## CuAgZn4In2Se8 (Amm2)
PET-MAD-S 1.6 (machine-learned potential) results
heat of formation: -0.69 eV atom⁻¹

## Hf2Ti5N7 (C2/m)
PBEsol results
heat of formation: -1.89 eV atom⁻¹

## B20 nickel monosilicide (P2_13)
vdW-DF2 results
remark: doubtful: it includes the strain energy of another functional's geometry
heat of formation: -0.01 eV atom⁻¹
observed: NiSi (Pnma): formation enthalpy -86.3 kJ/mol

## Ni2CuSn (Ama2)
PBE results
heat of formation: -0.12 eV atom⁻¹

## RbGaF4 (I-4m2)
PBE results
remark: doubtful: it includes the strain energy of another functional's geometry
heat of formation: -2.62 eV atom⁻¹

## Ga2AlSbAs2 (Imm2)
PBE+D3(BJ) results
remark: doubtful: it includes the strain energy of another functional's geometry
heat of formation: -0.22 eV atom⁻¹

## RhCuAl4 (I422)
PBE results
remark: doubtful: it includes the strain energy of another functional's geometry
heat of formation: -0.40 eV atom⁻¹

## Bi2Br3I3 (Cm)
MACE-MPA-0+D3(BJ) (machine-learned potential) results
heat of formation: -0.94 eV atom⁻¹

## Cs2SiCl6 (Fm-3m)
r²SCAN+rVV10 results
remark: doubtful: it includes the strain energy of another functional's geometry
heat of formation: -1.87 eV atom⁻¹

## MoW2O9 (P-3m1)
PBE results
remark: doubtful: it includes the strain energy of another functional's geometry
heat of formation: -2.02 eV atom⁻¹

## In2TeSe (R3m)
PBEsol+D3 results
remark: doubtful: it includes the strain energy of another functional's geometry
heat of formation: -0.37 eV atom⁻¹

## Ag2As2S3Te3 (Cm)
r2SCAN results
remark: doubtful: it includes the strain energy of another functional's geometry
heat of formation: 0.02 eV atom⁻¹

## Ti3Mo3Ga4 (Amm2)
PBEsol results
heat of formation: -0.32 eV atom⁻¹

## HgCdTe2 (I-42d)
PBEsol results
heat of formation: -0.26 eV atom⁻¹

## KAg3Se2 (C2/m)
PBE results
remark: doubtful: it includes the strain energy of another functional's geometry
heat of formation: -0.41 eV atom⁻¹

## YInSi2O7 (C2)
PBE results
heat of formation: -2.75 eV atom⁻¹